| Formula | Symmetry | Case | measured | Method | Result |
|---|---|---|---|---|---|
| PtIn2 | - | (111) film, about 15 Å thick | - | DFT-PBEsol | unit-cell parameter a 4.508 Å; mean nearest-neighbor separation 2.749 Å; thickness t measured between outermost atomic centres 12.79 Å |
| CoAl2 | P-3m1 | - | - | DFT-PBEsol | unit-cell parameter a 2.755 Å; unit cell dimension c 6.067 Å; volumetric mass density 4.701 g/cm^3; mean nearest-neighbor separation 2.431 Å; shortest interatomic distance d_min 2.431 Å |
| K2AlF5 (dipotassium pentafluoroaluminate) | P4/mmm | - | a = 5.97, c = 3.7 Å (K2AlF5-1, Cs2MnF5 type, approximate, rounded value); K2AlF5 (K2AlF5-3, orthorhombic Pbcn): density 2.97 g/cm³ (single crystal, 293 K, X-ray density, single-crystal X-ray diffraction) | DFT-PBEsol | unit-cell parameter a 5.905 Å; unit cell dimension c 3.701 Å; volumetric mass density 2.576 g/cm^3; mean nearest-neighbor separation 2.055 Å; mean nearest-neighbour (NN) distance of potassium for a coordination number of 10 2.834 Å |
| Mg3Sn | Pm-3m | - | Mg3Sn (Pm-3m): a = 4.53 Å (nanostructure, aberration-corrected STEM) | DFT-r2SCAN | unit-cell parameter a 4.447 Å |
| CoCuSi2 | - | (010)-oriented film, ≈12-Å-thick layer, indices in the ordered crystal's lattice basis | - | DFT-PBE | unit-cell parameter a 3.357 Å; lattice constant b 5.246 Å; mean nearest-neighbor separation 2.316 Å; thickness t measured between outermost atomic centres 10.26 Å |
| GeBi2Te4 | - | S-for-Te substitution (next to 3 Bi) in a sheet, sublattice concentration 1/16 | - | DFT-PBE | unit-cell parameter a 4.314 Å; thickness t measured between outermost atomic centres 11.39 Å; average bond length at the dopant site (3 nearest neighbors) 2.764 Å; ΔA_atom/A_atom -1.033 % |
| Ti | Fm-3m | Hf substituting for Ti, 1 in 27 | - | DFT-PBE | unit-cell parameter a 4.124 Å; average bond length at the dopant site (12 nearest neighbors) 2.950 Å; atomic volume change ΔΩ/Ω0 1.150 % |
| Li2GaAlTe4 | I-4 | Br-for-Te substitution, 6.25% Br doping | - | DFT-PBE | unit-cell parameter a 6.386 Å; unit cell dimension c 12.11 Å; average bond length at the dopant site (4 nearest neighbors) 2.770 Å; atomic volume change ΔΩ/Ω0 0.605 % |
| In2Ga4P3Sb3 | Pmm2 | - | - | DFT-r2SCAN | unit-cell parameter a 4.175 Å; lattice constant b 12.78 Å; unit cell dimension c 5.868 Å |
| NiCuAl3 | P3m1 | - | - | DFT-PBE | unit-cell parameter a 4.102 Å; unit cell dimension c 14.81 Å |
| Ca2NCl (calcium nitride chloride) | R-3m | Ge-for-N substitution, sublattice concentration 1/7 | - | DFT-PBEsol | unit-cell parameter a 3.695 Å; unit cell dimension c 19.82 Å; average bond length at the dopant site (6 nearest neighbors) 2.741 Å; atomic volume change ΔΩ/Ω0 5.851 % |
| zinc-blende SnSi | - | Ge-for-Sn substitution, sublattice concentration 1/16 | - | DFT-PBEsol | unit-cell parameter a 5.965 Å; average bond length at the dopant site (4 nearest neighbors) 2.446 Å; atomic volume change ΔΩ/Ω0 -1.350 % |
| W4S3Se5 | P3m1 | Cl-for-Se substitution (site 1 of 5), 6.67% Cl doping | - | PBE+D3(BJ) | unit-cell parameter a 3.218 Å; unit cell dimension c 25.13 Å; average bond length at the dopant site (3 nearest neighbors) 2.495 Å; atomic volume change ΔΩ/Ω0 -0.677 % |
| InAl3PAs3 | Cm | Se-for-As substitution (site 6 of 6), sublattice concentration 1/18 | - | DFT-PBE | unit-cell parameter a 7.105 Å; lattice constant b 4.103 Å; unit cell dimension c 26.83 Å; average bond length at the dopant site (4 nearest neighbors) 2.585 Å; atomic volume change ΔΩ/Ω0 0.575 % |
| SnSiO4 | C222_1 | - | - | DFT-PBE | unit-cell parameter a 7.422 Å; lattice constant b 7.430 Å; unit cell dimension c 7.563 Å; volumetric mass density 3.357 g/cm^3; mean nearest-neighbor separation 1.693 Å; shortest interatomic distance d_min 1.639 Å |
| Mg2SnPCl3 | P4/mmm | - | - | DFT-PBE | unit-cell parameter a 5.446 Å; unit cell dimension c 5.599 Å |
| CuZnAl4 | I422 | Ag-for-Cu substitution, sublattice concentration 1/4 | - | DFT-PBE | unit-cell parameter a 6.215 Å; unit cell dimension c 4.990 Å; average bond length at the dopant site (10 nearest neighbors) 2.709 Å; atomic volume change ΔΩ/Ω0 2.405 % |
| BaCu2As2 | - | (101) film, about 8 Å thick (on the ordered crystal's own axes) | - | DFT-PBEsol | unit-cell parameter a 4.208 Å; lattice constant b 11.97 Å; mean nearest-neighbor separation 2.541 Å; thickness t measured between outermost atomic centres 6.674 Å |
| Mn2CoNiSb2 | R3m | - | - | DFT-PBEsol | unit-cell parameter a 4.073 Å; unit cell dimension c 20.03 Å |
| ZrGe3Si2N8 | R-3m | - | - | DFT-PBEsol | unit-cell parameter a 5.860 Å; unit cell dimension c 14.24 Å |
| Sn3GeO8 | Pmmm | F-for-O substitution (site 3 of 4), sublattice concentration 1/16 | - | DFT-r2SCAN | unit-cell parameter a 3.178 Å; lattice constant b 6.614 Å; unit cell dimension c 6.756 Å; average bond length at the dopant site (3 nearest neighbors) 2.173 Å; atomic volume change ΔΩ/Ω0 3.151 % |
| ZrNi2 | Fd-3m | Sc substituting for Zr, 12.5% Sc | - | DFT-PBEsol | unit-cell parameter a 6.863 Å; average bond length at the dopant site (16 nearest neighbors) 2.874 Å; atomic volume change ΔΩ/Ω0 -0.345 % |
| Ge2Si | I-4m2 | - | - | DFT-r2SCAN | unit-cell parameter a 3.948 Å; unit cell dimension c 16.76 Å |
| α-germanium(II) selenide | - | - | a = 10.84 Å (orthorhombic layered alpha phase, powder, Pnma setting, X-ray diffraction reference card, on the paper's own axes) | rVV10 | unit-cell parameter a 11.26 Å; lattice constant b 3.947 Å; unit cell dimension c 4.492 Å |